DFT results

GGA-PBEsol gives InBAsP [Pmn2₁, no. 31] a polycrystalline shear modulus in the Voigt-Reuss-Hill approximation of 55.41 GPa and a modulus of elasticity (Hill average) of 137.9 GPa.
PET-OMAD-S (machine-learned potential) predicts that Hf₂ZrNb₂N₅ [R3m, no. 160] has a polycrystalline shear modulus in the Voigt-Reuss-Hill approximation of 146.7 GPa, a modulus of elasticity (Hill average) of 369.0 GPa, a c11 of 430.0 GPa, a c12 of 134.8 GPa, a c13 of 191.9 GPa and a c33 of 388.7 GPa.
GGA-PBEsol predicts that YN [P63/mmc] has a polycrystalline shear modulus in the Voigt-Reuss-Hill approximation of 52.34 GPa, a modulus of elasticity (Hill average) of 139.5 GPa and a polycrystalline Poisson's ratio ν (Hill average) of 0.332.
GFN1-xTB (tight binding) predicts that Ga₂Al₃P₂As₃ [R3m, no. 160] has a polycrystalline shear modulus in the Voigt-Reuss-Hill approximation of 32.57 GPa, a modulus of elasticity (Hill average) of 83.77 GPa, a c11 of 116.0 GPa, a c12 of 43.60 GPa, a c13 of 36.03 GPa and a c33 of 124.3 GPa.
SevenNet-l3i5 (machine-learned potential) gives CdZn5STe5 [P3m1] a polycrystalline shear modulus in the Voigt-Reuss-Hill approximation of 16.25 GPa, a modulus of elasticity (Hill average) of 43.27 GPa, a c11 of 62.85 GPa, a c12 of 35.46 GPa, a c13 of 26.78 GPa and a c33 of 81.69 GPa.
Experiment gives PbS (Fm-3m) a shear modulus of 32.6 GPa (galena, isotropic mean value for mineral), a Young's modulus of 68.95 GPa (polycrystal, PECS sintered, resonant ultrasound spectroscopy), a C11 of 126.1 GPa (rock salt, 300 K), a C12 of 29.8 GPa (galena, single crystal, 298 K) and a C44 of 25 GPa (galena, single crystal, 298 K). GGA-PBE predicts that rocksalt lead monosulfide has a polycrystalline shear modulus in the Voigt-Reuss-Hill approximation of 30.28 GPa, a modulus of elasticity (Hill average) of 76.31 GPa, a c11 of 125.4 GPa, a c12 of 16.88 GPa and a c44 of 20.05 GPa.
GGA-PBE predicts that tantalum tetratelluride (TaTe₄) [P4/mcc, no. 124] has a polycrystalline shear modulus in the Voigt-Reuss-Hill approximation of 19.50 GPa, a modulus of elasticity (Hill average) of 48.78 GPa, a c11 of 67.99 GPa, a c12 of 17.43 GPa, a c13 of 8.05 GPa and a c33 of 91.64 GPa.
PET-OMat-S (machine-learned potential) gives YSc₂N₃ [C2/m, no. 12] a polycrystalline shear modulus in the Voigt-Reuss-Hill approximation of 133.2 GPa, a modulus of elasticity (Hill average) of 319.1 GPa, a polycrystalline Poisson's ratio ν (Hill average) of 0.198, a longitudinal sound speed in the polycrystalline material of 8.538 km/s, a transverse sound velocity vt of the polycrystalline aggregate of 5.240 km/s and a Debye temperature from elastic wave velocities of 740.0 K.
In the lab, Sb2Te3 (R-3m) at ambient pressure shows a shear modulus of 18 GPa (polycrystal, 300 K, resonant ultrasound) and a Young's modulus of 45 GPa (polycrystal, 300 K, resonant ultrasound). SevenNet-0+D3(BJ) (machine-learned potential) gives diantimony tritelluride (Sb₂Te₃) [R3̄m, no. 166] (P = 4.5 GPa) a polycrystalline shear modulus in the Voigt-Reuss-Hill approximation of 16.27 GPa, a modulus of elasticity (Hill average) of 45.46 GPa, a c11 of 92.88 GPa, a c12 of 50.92 GPa, a c13 of 71.04 GPa and a c33 of 103.4 GPa.
PET-OMat-S (machine-learned potential) predicts that Fe₆PtPd [P4/mmm, no. 123] has a polycrystalline shear modulus in the Voigt-Reuss-Hill approximation of 35.36 GPa, a modulus of elasticity (Hill average) of 96.92 GPa, a c11 of 144.5 GPa, a c12 of 113.5 GPa, a c13 of 117.3 GPa and a c33 of 137.2 GPa.
PET-MAD-S 1.6 (machine-learned potential) gives TaNbCN [P3m1] a polycrystalline shear modulus in the Voigt-Reuss-Hill approximation of 64.89 GPa, a modulus of elasticity (Hill average) of 177.4 GPa, a c11 of 292.1 GPa, a c12 of 178.4 GPa, a c13 of 176.4 GPa and a c33 of 362.5 GPa.
MACE-MPA-0 (machine-learned potential) predicts that SnW₂SiO₈ [Imm2, no. 44] has a polycrystalline shear modulus in the Voigt-Reuss-Hill approximation of 85.41 GPa, a modulus of elasticity (Hill average) of 224.8 GPa, a polycrystalline Poisson's ratio ν (Hill average) of 0.316, a longitudinal sound speed in the polycrystalline material of 6.377 km/s, a transverse sound velocity vt of the polycrystalline aggregate of 3.308 km/s and a Debye temperature from elastic wave velocities of 489.9 K.
PET-OMat-S (machine-learned potential) gives SnWTe₈ [P422, no. 89] a polycrystalline shear modulus in the Voigt-Reuss-Hill approximation of 7.87 GPa, a modulus of elasticity (Hill average) of 20.36 GPa, a c11 of 46.50 GPa, a c12 of 11.92 GPa, a c13 of 1.33 GPa and a c33 of 31.36 GPa.
MACE-MPA-0 (machine-learned potential) predicts that MnCoSb₄ [P2/m, no. 10] has a polycrystalline shear modulus in the Voigt-Reuss-Hill approximation of 45.16 GPa and a modulus of elasticity (Hill average) of 107.2 GPa.
PET-MAD-S 1.6 (machine-learned potential) predicts that Sc2InY2N5 [Immm] has a polycrystalline shear modulus in the Voigt-Reuss-Hill approximation of 122.4 GPa, a modulus of elasticity (Hill average) of 296.2 GPa, a polycrystalline Poisson's ratio ν (Hill average) of 0.210, a longitudinal sound speed in the polycrystalline material of 7.587 km/s, a transverse sound velocity vt of the polycrystalline aggregate of 4.596 km/s and a Debye temperature from elastic wave velocities of 643.6 K.
SevenNet-l3i5 (machine-learned potential) predicts that Co₂Pd₂GeSi₃ [Pm, no. 6] has a polycrystalline shear modulus in the Voigt-Reuss-Hill approximation of 39.80 GPa and a modulus of elasticity (Hill average) of 110.2 GPa.
GFN1-xTB (tight binding) predicts that B₂NP [P6̄m2, no. 187] (remark: doubtful: it relaxed to a cell whose proportions differ from the given one's by over 8%) has a polycrystalline shear modulus in the Voigt-Reuss-Hill approximation of 18.12 GPa, a modulus of elasticity (Hill average) of 51.48 GPa, a c11 of 402.6 GPa, a c12 of 392.1 GPa, a c13 of 12.01 GPa and a c33 of 30.64 GPa.
PET-OMAD-S (machine-learned potential) gives In₃NPAs [P3m1, no. 156] a polycrystalline shear modulus in the Voigt-Reuss-Hill approximation of 27.48 GPa, a modulus of elasticity (Hill average) of 73.06 GPa, a c11 of 108.5 GPa, a c12 of 49.71 GPa, a c13 of 47.71 GPa and a c33 of 139.4 GPa.
EAM (force field) gives Fe3Co4Pt5 [Pmmm] a polycrystalline shear modulus in the Voigt-Reuss-Hill approximation of 56.97 GPa, a modulus of elasticity (Hill average) of 156.6 GPa, a polycrystalline Poisson's ratio ν (Hill average) of 0.374, a longitudinal sound speed in the polycrystalline material of 4.315 km/s, a transverse sound velocity vt of the polycrystalline aggregate of 1.935 km/s and a Debye temperature from elastic wave velocities of 279.7 K.
MACE-MPA-0 (machine-learned potential) predicts that Mg₂CdZnS₄ [Pm, no. 6] has a polycrystalline shear modulus in the Voigt-Reuss-Hill approximation of 19.96 GPa and a modulus of elasticity (Hill average) of 53.56 GPa.
PET-MAD-S 1.6 (machine-learned potential) gives YGa₂InN₄ [P2/m, no. 10] a polycrystalline shear modulus in the Voigt-Reuss-Hill approximation of 82.50 GPa, a modulus of elasticity (Hill average) of 216.9 GPa, a polycrystalline Poisson's ratio ν (Hill average) of 0.315, a longitudinal sound speed in the polycrystalline material of 6.489 km/s, a transverse sound velocity vt of the polycrystalline aggregate of 3.373 km/s and a Debye temperature from elastic wave velocities of 498.9 K.
PET-OMat-S (machine-learned potential) gives CoPtAl₂ [P4/mmm, no. 123] a polycrystalline shear modulus in the Voigt-Reuss-Hill approximation of 45.27 GPa, a modulus of elasticity (Hill average) of 125.0 GPa, a c11 of 185.1 GPa, a c12 of 169.0 GPa, a c13 of 163.5 GPa and a c33 of 212.1 GPa.
Measurements on AlN (P63mc) find a shear modulus of 137 GPa (ceramic, 298 K, hot-pressed). Measurements on AlN (hexagonal, P63mc) find a Young's modulus of 310 GPa. r2SCAN+SOC gives rocksalt aluminium nitride a polycrystalline shear modulus in the Voigt-Reuss-Hill approximation of 243.3 GPa, a modulus of elasticity (Hill average) of 565.4 GPa, a c11 of 476.6 GPa, a c12 of 179.6 GPa and a c44 of 338.7 GPa.
MACE-MPA-0 (machine-learned potential) predicts that HfZr3Si4O4 [I4mm] has a polycrystalline shear modulus in the Voigt-Reuss-Hill approximation of 98.20 GPa, a modulus of elasticity (Hill average) of 250.7 GPa, a c11 of 338.7 GPa, a c12 of 133.0 GPa, a c13 of 92.84 GPa and a c33 of 367.1 GPa.